DFT results

| crystal | space group | method | remark | formation energy from the elements [eV per atom] | experimental value |
|---|---|---|---|---|---|
| ordered NiGe0.5Si0.5 | P2_1, No. 4 | DFT (r2SCAN) | - | -0.2 | - |
| SrMgAg2In2 | P-3m1, No. 164 | hybrid DFT (HSE06) | - | -0.3 | - |
| TlAgMnSnI6 | R3 | DFT-PBEsol | - | -0.5 | - |
| NbOBr2 | C2 | r2SCAN+rVV10 | doubtful: it includes the strain energy of another functional's geometry | -2.0 | - |
| Ti2PtPdGa2 | P-6m2 | RPA@r2SCAN | - | -0.8 | - |
| CoNiMn2 | P-6m2, No. 187 | AM05 | doubtful: it includes the strain energy of another functional's geometry | 0.0 | - |
| Mn6C | P-31m, No. 162 | DFT-PBEsol | - | -0.1 | - |
| ZrSiO4 | R-3m | DFT (r2SCAN) | - | -2.6 | ZrSiO4 (I41/amd): formation enthalpy = -2034 kJ/mol, or -3.514 eV per atom |
| CaLa2Zn6 | P6/mmm, No. 191 | SG4 | - | -0.3 | - |
| ordered In0.2Al0.4Ga0.4Sb | Cc, No. 9 | hybrid DFT (HSE06) | - | -0.3 | - |
| Ag9Cu | P4/m, No. 83 | SevenNet-0 (machine-learned potential) | - | 0.0 | - |
| YNi2Ga | P63/mmc | DFT (LDA) | doubtful: it includes the strain energy of another functional's geometry | -0.6 | - |
| Ba2AgPd3Al4 | P-4m2, No. 115 | DFT-PBEsol | - | -0.5 | - |
| FeGaAl | I4mm, No. 107 | hybrid DFT (HSE06) | - | 0.1 | - |
| Pd4AuIn | C2/m, No. 12 | MACE-MPA-0 (machine-learned potential) | - | -0.3 | - |
| GeSi5C5Sn | Pmm2, No. 25 | TM | doubtful: it includes the strain energy of another functional's geometry | 0.1 | - |
| BaCuPSe4 | I-4 | hybrid DFT (HSE06) | - | -0.8 | - |
| ordered Mg0.4Hg0.6S0.2Se0.8 | R3m, No. 160 | DFT-PBEsol | - | -0.6 | - |
| TiAlN2 | R-3m, No. 166 | SCAN | doubtful: it includes the strain energy of another functional's geometry | -1.6 | - |
| NbSe | P4/nmm | SevenNet-0 (machine-learned potential) | doubtful: it relaxed to a cell whose proportions differ from the given one's by over 8% | -0.8 | - |
| ordered W0.25Mo0.75S0.25Se1.75 | Pm, No. 6 | DFT (LDA) | doubtful: it includes the strain energy of another functional's geometry | -0.7 | - |
| RbK4AgAs2 | R-3m, No. 166 | hybrid DFT (HSE06) | - | -0.4 | - |
| Zr2ZnAl | Pmmm, No. 47 | hybrid DFT (HSE06) | - | -0.4 | - |
| LiZrRhGe | F-43m, No. 216 | PET-OMAD-S (machine-learned potential) | - | -0.8 | - |
| W2Au | C2/m | vdW-DF-cx | doubtful: it includes the strain energy of another functional's geometry | 0.3 | - |
| Sn7Ge5Pb2 | Cm | DFT (r2SCAN) | - | 0.1 | - |
| CaPbTeO6 | P312, No. 149 | r2SCAN+D3(BJ) | doubtful: it includes the strain energy of another functional's geometry | -1.7 | - |
| GaNBr | C2/m, No. 12 | hybrid DFT (HSE06) | doubtful: it includes the strain energy of another functional's geometry | -0.4 | - |
| Mg2CdSnSe4 | Pmm2 | hybrid DFT (HSE06) | doubtful: it includes the strain energy of another functional's geometry | -0.9 | - |
| InGaS3 | R3m, No. 160 | SevenNet-l3i5 (machine-learned potential) | doubtful: it includes the strain energy of another functional's geometry | -0.5 | - |
| Sc5C | R-3m, No. 166 | MACE-MPA-0 (machine-learned potential) | - | -0.2 | - |
| IrIn2BiO8 | Cmmm, No. 65 | SevenNet-l3i5 (machine-learned potential) | - | -1.1 | - |